| crystal | symmetry | case | theory | remark | result | lab value |
|---|---|---|---|---|---|---|
| In2O3 | C2/m | - | LDA | doubtful: it includes the strain energy of another functional's geometry | heat of formation -1.8 eV per atom | In2O3 (C-M2O3 type, Ia-3): formation enthalpy = -926 kJ/mol (298 K) |
| Bi$_2$SSe$_2$ (100) | Pnma | 11.5 Å film | PBEsol | - | surface energy γ 0.2 J m⁻² | - |
| Y3Zn2Al3 | Cmcm | neutral Y interstitial, 48-atom cell | PBEsol | - | average DOS within approximately ±0.4 eV of the Fermi level 0.658 states/eV per atom | - |
| beta-silver aluminium oxide | - | Ir-on-Ag substitution, 1 in 8 | SevenNet-0 (machine-learned potential) | - | substitutional energy 2.5 eV | - |
| orthorhombic perovskite barium metatitanate | - | - | MS1 | - | atomic volume 13 Å³ per atom | volume = 12.87 Å³/atom (diffraction) |
| zinc diarsenide | P4$_3$2$_1$2 | - | r2SCAN | - | atomic volume 23 Å³ per atom | ZnAs2 (P21/c): volume = 23.29 Å³/atom (diffraction) |
| L12 VCo$_3$ | - | Sb-on-Co substitution, 1 in 24 | PBEsol | - | average DOS within approximately ±0.4 eV of the Fermi level 0.943 states/eV per atom | - |
| Mn2ZrGe2 | I4/mmm | (100) surface, 3.8 Å film | r2SCAN | - | surface energy γ 1.5 J m⁻² | - |
| intermetallic MnCu$_4$In | P6$_3$mc | - | r2SCAN | - | average DOS within approximately ±0.4 eV of the Fermi level 0.283 states/eV per atom; degree of spin polarisation around E$_F$ 13.54 %; max. atomic spin moment m$_s$ 4.290 Bohr magnetons | ordered moment = 4.5 μB (for Mn, at 22 K, by neutron diffraction) |
| Al$_2$InB$_3$P$_3$Sb$_3$ | P31m | - | PBEsol | - | hole effective mass m$_h$* harmonically averaged over directions 0.276 m_0; shear modulus (VRH average) 54.62 GPa; Young's modulus (Voigt–Reuss–Hill average) 135.3 GPa; highest phonon frequency at q = 0 for the cell used in the calculation 657.9 cm⁻¹; InBPSb–AlBPSb mixing energy (P3m1 endmembers as reference) -5.487 meV per atom; isotropic Poisson ratio (VRH) 0.239 | - |
| WMoS4 | Cmm2 | sheet, 2 layers | HSE06+D3(BJ) | - | ionisation energy 5.9 eV | - |
| lead monotelluride | - | (11$\bar{2}$0)-oriented slab, about 11 Å thick, with Hg for the outermost Pb | optB86b-vdW | - | electron affinity (EA) 4.7 eV | - |
| Ga2AlSb3 | Cmc21 | (100) surface, 13.0 Å film | r2SCAN | - | electron affinity (EA) 3.8 eV | - |
| BaPd2PSb | Fmmm | Se substituting for P, 1 in 6 | PBEsol | - | substitutional energy -0.3 eV | - |
| intermetallic TiNb$_4$Mo$_5$ (110) | P4/mmm | 6.8 Å film | PBEsol | doubtful | average DOS within approximately ±0.2 eV of the Fermi level 1.075 states/eV per atom | - |
| VNiSi | Pnma | (100) surface, 8.9 Å film | r2SCAN | doubtful: the cells may be in different spin or electronic states, so their differences needn't come from the stated change | average DOS within approximately ±0.2 eV of the Fermi level 0.661 states/eV per atom | - |